Computed values

Task: estimate the PBE+D3(BJ) result for an ultrathin sheet of ScSbSe2Te [R3m] (1 ML) (remark: doubtful).
Answer: EA 4.78 eV

Q: What does DFT-LDA give for a (0001)-oriented film of Ru (slab thickness of about 9 Å)?
A: The theoretical energy band gap is 0.00 eV.

Task: estimate the DFT-LDA result for HfZrO2STe [P21].
Answer: ΔEf -2.51 eV atom⁻¹

Task: estimate the DFT-LDA result for Zn substituting for Ga (site 1 of 2) in AlInGa2S6 [R3] (1 in 6) (remark: doubtful: it includes the strain energy of another functional's geometry).
Answer: substitution energy 1.12 eV

Q: What does MS2 give for the (010) InGaAlP3 surface [Cm] (t_film = 6.0 Å) (remark: doubtful: it includes the strain energy of another functional's geometry)?
A: The surface formation energy is 0.91 J/m^2.

Task: estimate the GGA-PBE result for A-type Y2O3.
Answer: a-axis lattice constant 3.670 Å and lattice parameter c 5.901 Å

Q: What does GGA-PBE give for the neutral point defect O_i in MgCd3Zn2O6 [P3m1] (relative to the pure elements, supercell of 36 atoms)?
A: The defect formation energy is 0.97 eV.

Task: estimate the EAM (force field) result for Ni2CuAl [Pmm2] (remark: doubtful: it relaxed to a cell whose proportions differ from the given one's by over 8%).
Answer: average volume per atom 12.7 A^3/atom

Q: What does r2SCAN+rVV10 give for an ultrathin sheet of AlGa2N3 [Fmm2] (2 monolayers)?
A: The theoretical direct band gap is 2.622 eV.
Experiment gives AlGa2N3 (alloy, P63mc) a band gap of 4.09 eV (film, photoluminescence peak).

Task: estimate the GGA-PBE result for Ba3Ti2NbO9 [P-3m1].
Answer: density of states within about 0.4 eV of the Fermi energy 0.198 states/eV per atom and energy of mixing ΔE_mix (reference states: BaTiO3 and BaNbO3, both in space group Pm-3m) -22.58 meV atom⁻¹

Q: What does WC give for Ba2BiSbO4Cl2 [Amm2] (remark: doubtful: it includes the strain energy of another functional's geometry)?
A: The energy of mixing ΔE_mix (reference states: BaSbO2Cl and BaBiO2Cl, both in space group Cmcm) is -0.829 meV atom⁻¹.

Q: What does AM05 give for the (11-20) ordered Mg0.5Zn0.5Se surface [P3m1] (t_film = 6.1 Å)?
A: The surface formation energy is 0.40 J/m^2.

Task: estimate the r2SCAN+rVV10 result for Pb substituting for Cu in chalcopyrite CuGaS2 [I-42d] (1 in 8).
Answer: substitution energy 3.04 eV

Q: What does GGA-PBEsol give for the (11-20) surface of Ge3Si [P3m1] (9.9 Å film, hydrogen-capped)?
A: The nucleus-to-nucleus film thickness excluding hydrogen atoms is 7.931 Å and the smallest separation between two non-hydrogen atoms is 2.393 Å.

Q: What does GGA-PBEsol give for AlCu [P4/mmm]?
A: The ρ is 5.734 g cm⁻³, the ⟨dNN⟩ is 2.583 Å, the mean nearest-neighbour (NN) distance of copper for a coordination number of 12 is 2.669 Å and the mean nearest-neighbour (NN) distance of aluminum for a coordination number of 12 is 2.669 Å.
In experiments on AlCu (body-centered orthorhombic), the density is 5.13 g/cm³.

Task: estimate the DFT-LDA result for the (100) ordered Sr2Mg0.5Zn0.5N2 surface [Cmmm] (t_film = 10.8 Å).
Answer: theoretical direct band gap 0.196 eV